sudburyite (PdSb) (P6_3/mmc) was studied in DFT (LDA), where its volume equals 19.6 A^3/atom. Measurements on it find a volume of 20.10 Å³/atom (diffraction).

Within PET-OMAD-S (machine-learned potential), Cd6S3SeTe2 (P3m1) (+0.75% uniaxial strain along [11-20]) is found to have a volume of 28.3 A^3/atom.

Within PET-OMat-S (machine-learned potential), Li2GaAl3 (Pmmm) is found to have a volume of 17.7 A^3/atom.

Cr2Tl (I4/mmm) (+0.5% uniaxial strain along [001]) was studied in DFT-PBEsol, where its volume equals 14.6 A^3/atom.

Within DFT-PBEsol, Sb (I4_1/amd) is found to have a volume of 28.2 A^3/atom. In the lab, Sb (R-3m) shows a volume of 30.21 Å³/atom (299 K, diffraction).

CuPt-type InGaAs2 (-1.2% biaxial strain in the (0001) plane) was studied in DFT (LDA), where its volume equals 24.5 A^3/atom.

CuCd2GaTe4 (Cm) was studied in MACE-MPA-0 (machine-learned potential), where its volume equals 32.6 A^3/atom.

Ni6Sn2BiSb (Pmm2) was studied in DFT-PBEsol, where its volume equals 15.5 A^3/atom.

ilmenite-type ZnSiO3 was studied in DFT-PBEsol, where its volume equals 9.0 A^3/atom. Experiment gives ZnSiO3 (C2/c) a volume of 11.05 Å³/atom (diffraction).

Within DFT-PBE, delta-Ni3Sb is found to have a volume of 13.3 A^3/atom. As measured, it has a volume of 13.02 Å³/atom (diffraction).

AgHg2GaO4 (P2/m) was studied in DFT-PBEsol, where its volume equals 14.2 A^3/atom.

Ni4TiSi3 (R3) was studied in DFT-r2SCAN, where its volume equals 11.7 A^3/atom.

Within PET-OMAD-S+D3(BJ) (machine-learned potential), HfSSe (P3m1) (+1.5% biaxial strain in the (0001) plane) is found to have a volume of 21.8 A^3/atom.

Within DFT (LDA), MnCo5Pd2 (P3m1) (remark: doubtful) is found to have a volume of 11.2 A^3/atom.

Sn8STe7 (Pmmm) (-3% biaxial strain in the (100) plane) was studied in PET-OMAD-S (machine-learned potential), where its volume equals 29.0 A^3/atom.

Ga3AlO6 (R-3) was studied in GFN1-xTB (tight binding), where its volume equals 10.3 A^3/atom.

Within DFT-PBE, Pb2ZrTiO6 (P4/mmm) is found to have a volume of 13.6 A^3/atom.

Within PET-OMAD-S (machine-learned potential), Pb4C3Ge (Cm) is found to have a volume of 20.1 A^3/atom.

In2GaP2Bi (P3m1) (-0.5% biaxial strain in the (0001) plane) was studied in DFT (LDA), where its volume equals 26.4 A^3/atom.

Within DFT-PBEsol, CsMoO3 (Pm-3m) is found to have a volume of 13.1 A^3/atom.

Within PBE+U, FeZn4O5 (P1) is found to have a volume of 12.6 A^3/atom.

TaTi3Si4 (Pmmm) was studied in PET-MAD-S 1.6 (machine-learned potential), where its volume equals 14.8 A^3/atom.

VNBr (P-3m1) was studied in PBE+D3(BJ), where its volume equals 15.4 A^3/atom.

TiGeSi (F222) was studied in PET-OMat-S (machine-learned potential), where its volume equals 15.2 A^3/atom.

TaW (Pm-3m) was studied in DFT-PBE, where its volume equals 17.1 A^3/atom.

TlSnF3 (Pm-3m) was studied in SevenNet-l3i5 (machine-learned potential), where its volume equals 21.0 A^3/atom.

Within PET-MAD-S 1.6 (machine-learned potential), Cu3NbSe3S (R3m) (+1% biaxial strain in the (11-20) plane) is found to have a volume of 22.5 A^3/atom.

Within PET-OMat-S+D3(BJ) (machine-learned potential), ZrCl4 (P2/c) is found to have a volume of 27.6 A^3/atom. In the lab, it shows a volume of 27.82 Å³/atom (diffraction).

TmGdCo12P7 (P-6) was studied in PBE+U, where its volume equals 12.0 A^3/atom.

Within DFT-PBE, WVO4 (P2/m) (+0.75% uniaxial strain along [001]) is found to have a volume of 10.8 A^3/atom.

Within Stillinger-Weber (force field), ZnSe (R3m) is found to have a volume of 22.8 A^3/atom. In the lab, ZnSe (F-43m) shows a volume of 22.55 Å³/atom (diffraction).

C (Fd-3m) (at 6 GPa) was studied in DFT-r2SCAN, where its volume equals 5.6 A^3/atom. Experiment gives C (Fd-3m) at ambient pressure a volume of 5.67 Å³/atom (diffraction).